First-principles data

| Crystal | Space group | Theory | Remark | Result | observed |
|---|---|---|---|---|---|
| zircon-type VYbO₄ | - | MS2 | - | lattice constant a 7.050 Å; lattice constant c 6.214 Å | a = 7.034, c = 6.243 Å (tetragonal) |
| B2 HfCo | Pm-3m | MS2 | - | lattice constant a 3.144 Å | a = 3.164 Å (CsCl type) |
| CsCl-type OsTi | - | OFR2 | - | lattice constant a 3.068 Å | a = 3.081 Å (B2) |
| NaAsS2 | P21/c | r2SCAN0 | - | lattice constant a 5.868 Å; lattice constant b 11.473 Å; lattice constant c 5.578 Å; cell angle β 91.27 degrees | - |
| Li₂SO₄·H₂O | P2₁ | r2SCAN+D3 | - | lattice constant a 5.399 Å; lattice constant b 4.760 Å; lattice constant c 8.044 Å; cell angle β 106.88 degrees | a = 5.455, b = 4.869, c = 8.176 Å (diffraction, on the paper's own axes) |
| lanthanum gold antimonide (LaAuSb₂) | P4/nmm | DFT (r2SCAN) | - | lattice constant a 4.451 Å; lattice constant c 10.702 Å | a = 4.434, c = 10.472 Å (tetragonal ZrCuSi2 type, powder XRD) |
| cubic Laves phase Pt₂Gd | - | r2SCANh | - | lattice constant a 7.664 Å | a = 7.577 Å (C15 Cu2Mg type) |
| PbCuAsS3 | Pmn21 | DFT (PBEsol) | - | lattice constant a 7.584 Å; lattice constant b 7.969 Å | a = 7.636, b = 8.081, c = 8.747 Å (diffraction, on the paper's own axes) |
| cotunnite-type ThS₂ | - | r2SCAN+rVV10 | - | lattice constant a 7.265 Å; lattice constant b 4.285 Å; lattice constant c 8.623 Å | a = 7.263, b = 4.267, c = 8.617 Å (diffraction, on the paper's own axes) |
| rock-salt ThC | Fm-3m | r2SCAN0 | - | lattice constant a 5.376 Å | a = 5.34 Å (fcc) |
| wolframite-type WMgO₄ | - | DFT (r2SCAN) | - | lattice constant a 4.678 Å; lattice constant b 5.678 Å; cell angle β 90.52 degrees | a = 4.689, b = 5.675, c = 4.929 Å (on the paper's own axes) |
| TeI₄ | I4₁/amd | vdW-DF3-opt2 | - | lattice constant a 16.762 Å; lattice constant c 11.662 Å | a = 16.12, c = 11.2 Å (tetragonal, X-ray diffraction) |
| SnTi₂C MAX phase | - | B3LYP | - | lattice constant a 3.184 Å; lattice constant c 13.888 Å | a = 3.163, c = 13.679 Å (211 MAX phase) |
| HfMo₂ intermetallic | Fd3̄m | rVV10 | - | lattice constant a 7.620 Å | a = 7.56 Å (C15 Cu2Mg type) |
| alpha-KNO₃ | Pnma | DFT (PBEsol) | - | lattice constant a 6.366 Å; lattice constant b 5.405 Å; lattice constant c 9.156 Å | a = 6.431 Å (on the paper's own axes) |
| Pd₂ZrGa intermetallic | Fm3̄m | rev-vdW-DF2 | - | lattice constant a 6.421 Å | a = 6.375 Å (polycrystal, powder XRD) |
| cubic SiP₂O₇ | Pa3̄ | HSE06+D3 | - | lattice constant a 7.628 Å | a = 7.48 Å (K6_1 type) |
| AlB2-type ScB₂ | P6/mmm | PBE0 | - | lattice constant a 3.135 Å; lattice constant c 3.510 Å | a = 3.148, c = 3.515 Å (298 K) |
| fluorite-type CoSi₂ | Fm3̄m | optB86b-vdW | - | lattice constant a 5.345 Å | a = 5.364 Å (cubic) |
| BaHgS2 | Pmc21 | DFT (PBE) | - | lattice constant a 4.269 Å; lattice constant b 14.577 Å; lattice constant c 7.435 Å | a = 4.217, b = 14.409, c = 7.335 Å (296 K, diffraction, on the paper's own axes) |
| molybdenum fluoride (MoF₅) | C2/m | DFT (PBE) | it relaxed far from the starting structure | lattice constant a 10.497 Å; lattice constant b 14.817 Å; lattice constant c 6.118 Å; cell angle β 86.77 degrees | a = 9.472, b = 14.12, c = 5.086 Å (single crystal, 100 K, single-crystal XRD, on the paper's own axes) |
| SrO₂H₂ | Pnma | HSEsol | - | lattice constant a 9.761 Å; lattice constant b 3.874 Å; lattice constant c 5.939 Å | - |
| SmNaP₂S₆ | P2₁/c | DFT (PBEsol) | - | lattice constant a 11.590 Å; cell angle β 111.87 degrees | - |
| TaCaO₂N | Pmc2₁ | r2SCAN+rVV10 | - | lattice constant a 7.771 Å; lattice constant b 5.542 Å; lattice constant c 5.648 Å | - |
| barium yttrium copper oxide (BaY₂CuO₅) | Pnma | DFT (LDA) | - | lattice constant a 11.958 Å; lattice constant b 5.564 Å; lattice constant c 7.016 Å | a = 12.188, b = 5.662, c = 7.132 Å (diffraction, on the paper's own axes) |
| delafossite CuFeO2 | R-3m | DFT (r2SCAN) | - | lattice constant a 3.030 Å; lattice constant c 17.083 Å | a = 3.04, c = 17.15 Å (delafossite) |
| cesium gadolinium mercury selenide (CsGdHgSe₃) | Cmcm | DFT (r2SCAN) | - | lattice constant a 4.312 Å; lattice constant b 16.141 Å; lattice constant c 11.199 Å | a = 4.276, b = 15.877, c = 11.114 Å (153 K, diffraction, on the paper's own axes) |
| O'3-NiNaO₂ | - | rev-vdW-DF2 | - | lattice constant a 5.415 Å; lattice constant b 2.846 Å; lattice constant c 5.552 Å; cell angle β 111.14 degrees | a = 5.319, b = 2.845, c = 5.583 Å (Rietveld refinement of powder X-ray and neutron diffraction, on the paper's own axes) |
| rhombohedral BiI₃ | - | PBE+D3 | - | lattice constant a 7.525 Å; lattice constant c 20.632 Å | a = 7.512, c = 20.7 Å (polycrystal) |
| chalcopyrite CuTlSe₂ | - | B3LYP | - | lattice constant a 6.002 Å; lattice constant c 12.143 Å | a = 5.844, c = 11.65 Å (chalcopyrite, L.T., 298 K) |
| chalcopyrite AlAgSe₂ | I4̄2d | hybrid DFT (HSE06) | - | lattice constant a 6.011 Å; lattice constant c 10.982 Å | a = 5.968 Å |
| red lead (Pb₃O₄) | - | hybrid DFT (HSE06) | - | lattice constant a 8.944 Å; lattice constant c 6.609 Å | a = 8.815, c = 6.565 Å (minium, 298 K, X-ray diffraction) |